Computed values

| crystal | symmetry | system | functional | result | expt. |
|---|---|---|---|---|---|
| CaFeOTe | Cmcm | - | MACE-MPA-0 (machine-learned potential) | incompressibility 56 GPa | - |
| La3Zn2Hg4 | C2/m | - | SevenNet-0 (machine-learned potential) | incompressibility 49 GPa | - |
| CuZnSi2O6 | P3m1 | - | MACE-MPA-0 (machine-learned potential) | elastic stiffness coefficient c11 -95.87 GPa; elastic stiffness coefficient c12 495.5 GPa; elastic stiffness coefficient c13 128.7 GPa; elastic stiffness coefficient c33 373.6 GPa; elastic stiffness coefficient c44 -69.95 GPa | - |
| MgVO3 | Cmcm | ε_biax = -3% in the (010) plane | WC | volume per atom 13.5 Å3/atom | unstrained MgVO3 (Cmmm): volume = 13.88 Å³/atom (diffraction) |
| wurtz-stannite Cu2ZnGeSe4 | - | - | PET-OMAD-S (machine-learned potential) | heat of formation -0.34 eV/atom | - |
| VNiSi3 | Cmmm | - | HSE06 | near-Fermi-level density of states (DOS, window half-width ≈ 0.2 eV) 0.250 states/eV per atom; spin polarization around the Fermi energy 12.24 %; maximum atom-resolved spin moment 2.214 μB | - |
| La2Pd2AlInGa4 | Pmm2 | - | GGA-PBEsol | lowest ω_opt(Γ) (< 0 if imaginary) 53.39 cm^-1 | - |
| Nb2Mo2Cr6CoNi | P2/m | - | MACE-MPA-0 (machine-learned potential) | heat of formation -0.02 eV/atom | - |
| Pt2NiSn | P4/mmm | - | r²SCAN | incompressibility 211 GPa | - |
| AgHg2AlS4 | I-42m | - | GGA-PBEsol | volume per atom 23.0 Å3/atom | - |
| Hg2Cd3SSe4 | R3m | - | HSE06 | heat of formation -0.56 eV/atom | - |
| Ta6PdPt | Pm-3 | -0.8% [111] uniaxial strain | PBEsol+DMFT | highest long-lived on-site d-electron moment in the paramagnetic (PM) phase 0.025 μB; max. d-shell μ_inst 0.888 μB; quasiparticle mass enhancement 1.004 | - |